Computed values

With PBE, we obtain for In7BAs8 in Pmm2, #25 (remark: doubtful: it includes the strain energy of another functional's geometry) an enthalpy of formation of -0.1 eV atom⁻¹.
With HSE06@PBE, we obtain for Ge3N4 in P31c, #159 (+2% strain applied along the [0001] axis) a theoretical E_g^dir of 3.417 eV.
Calculations on alpha-CdSO4 ((001) biaxial strain, ε = -1.5%) with PBE yield a softest optical mode frequency at q = 0 (negative if unstable) of 62.44 cm^-1.
Calculations on the cobalt sulfide Co3S4 in Fd-3m, #227 (+0.75% strain applied along the [001] axis) with MACE-MPA-0 (machine-learned potential) yield an atomic volume of 14 Å^3/atom. Measurements on unstrained Co3S4 (Fd-3m) find a volume of 14.91 Å³/atom (diffraction).
With PBE, we obtain for In3GaAl2As6 in P3m1 (remark: doubtful: it includes the strain energy of another functional's geometry) an enthalpy of formation of -0.3 eV atom⁻¹.
With PBEsol, we obtain for a 2D sheet of BiAsS3 (lattice parameters set to BiSbS3 values) a nearest-neighbor distance averaged over all atoms of 2.481 angstrom, a separation of the outermost nuclei along the surface normal of 5.704 angstrom and a mean distance between the arsenic site and the 3 closest atoms of 2.402 angstrom.
Calculations on InGaAl2P4 in R3m (-1% biaxial strain in the (0001) plane) with PBE yield an atomic volume of 22 Å^3/atom.
With r2SCAN+rVV10, we obtain for AlB2N3 in C2/m, #12 (at p = 1.5 GPa) a unit-cell parameter a of 13.31 angstrom, a unit-cell edge length b of 2.655 angstrom, a c-axis lattice parameter of 7.959 angstrom, a mass per unit volume of 2.529 g/cc, a nearest-neighbor distance averaged over all atoms of 1.485 angstrom and a shortest B nearest-neighbour distance of 1.407 angstrom.